- ZrNiAl-type AlPdY: DFT-PBE theoretical energy band gap 0.00 eV
- rock-salt tin selenide [Fm-3m, cubic], (110) face, film 8.4 angstroms in thickness: DFT-PBEsol average nearest-neighbor distance ⟨dNN⟩ 2.765 Å, vertical distance between the film's topmost and bottommost nuclei 6.292 Å, shortest interatomic distance d_min 2.765 Å
- In3Ni2, (0001) film, thickness ≈ 11 Å, Ag substituted for the outermost In: DFT-PBEsol D(E) averaged from about 0.2 eV below to about 0.2 eV above EF 0.573 states/eV per atom
- Al8N2As4SbP [Fmm2]: DFT-PBEsol direction-averaged hole mass mh (harmonic mean) 0.261 m_0, ΔE_mix vs. Pmm2 Al4NAs2Sb and Pmm2 Al4NAs2P 4.915 meV per atom
- MgHgSeTe [R3m, rhombohedral], (11-20) face, film 11.2 angstroms in thickness: DFT-PBE γ_surf 0.20 J/m2
- LiC [Immm, orthorhombic]: DFT (r2SCAN) a-axis lattice constant 3.606 Å, cell length b 4.815 Å, lattice constant c 5.345 Å; vs measured: a = 3.656, b = 4.834, c = 5.442 Å (single crystal, powder X-ray diffraction, on the paper's own axes)
- CuPt-ordered GaInAs2 [R3m, rhombohedral], (11-20) face, film 12.5 angstroms in thickness: DFT (r2SCAN) theoretical energy band gap 1.07 eV; vs measured: bulk Ga0.5In0.5As (alloy, F-43m): band gap 0.75 eV
- zirconium monogermanide (ZrGe), (10-10) film, thickness ≈ 10 Å, Si substituted for the outermost Ge: rev-vdW-DF2 work function Φ 4.60 eV
- ZnPd2La [P63/mmc, hexagonal], (10-10) face, film 3.8 angstroms in thickness: DFT-PBEsol work function Φ 3.30 eV
- V2Mo2SeTe7 [P3m1, trigonal], Fe substituting for Mo (site 1 of 2), 25% Fe doping: r2SCAN+rVV10 D(E) averaged from about 0.4 eV below to about 0.4 eV above EF 0.306 states/eV per atom, near-EF spin polarization 22.82 %, net spin magnetisation per cell 6.299 μ_B, largest atomic spin magnetic moment 2.556 μ_B
- θ-Al2O3 [C2/m], (100) surface, 17.2 Å film: DFT-PBEsol average nearest-neighbor distance ⟨dNN⟩ 1.790 Å, vertical distance between the film's topmost and bottommost nuclei 15.35 Å, shortest interatomic distance d_min 1.752 Å
- orthorhombic tungsten phosphide, (100) face, film 11.5 angstroms in thickness: PBE+rVV10L work function Φ 5.00 eV
- VScSi2 [Pmn21, orthorhombic], (100) face, film 5.4 angstroms in thickness: DFT-PBE work function Φ 3.83 eV
- GaIn2Sc2N5 [Cm, monoclinic], C substituting for N (site 4 of 5), 1 in every 15 substituted: SevenNet-0 (machine-learned potential) ΔE_sub 1.62 eV
- Cu2NF [P-4m2, tetragonal]: DFT-PBEsol B0 118 GPa
- ZrHf2Se6 [C2/m, monoclinic], sheet, 1-layer: PBE+D3(BJ) average nearest-neighbor distance ⟨dNN⟩ 2.675 Å, thickness d from the bottommost to the topmost atom 3.181 Å, a-axis lattice constant 3.742 Å, cell length b 19.41 Å
- germanium selenide (GeSe), sheet: HSE06@PBE theoretical energy band gap 1.55 eV
- Zn4Te2SeS [P-42m, tetragonal]: PBEsol+D3(BJ) formation energy from the elements -0.35 eV/atom
- LuCsS2 [R-3m, rhombohedral]: optB86b-vdW theoretical energy band gap 2.00 eV
- HfO2 [Pca21], (100) surface, 7.9 Å film: HSE06@PBE VBM depth below vacuum 8.32 eV
- zircon-type BNbO4: GW (G₀W₀@PBE) theoretical energy band gap 3.95 eV
- indium (In) [Im-3m, cubic], (111) face, film 10.7 angstroms in thickness: DFT (LDA) (remark: doubtful: it includes the strain energy of another functional's geometry) γ_surf 0.52 J/m2; vs measured: In (phase not stated): mean surface energy 0.674 J/m² (high temperature, printed temperature unit doubtful)
- D03 trimanganese silicide: PW91 (remark: doubtful) D(E) averaged from about 0.4 eV below to about 0.4 eV above EF 0.820 states/eV per atom, near-EF spin polarization 71.04 %, largest atomic spin magnetic moment 2.206 μ_B; vs measured: ordered moment 0.19 μB (DO3, for Mn, A,C site)
- NbZr2C2N [P-3m1, trigonal], (10-10) face, film 11.2 angstroms in thickness: AM05 (remark: doubtful: it includes the strain energy of another functional's geometry) γ_surf 3.61 J/m2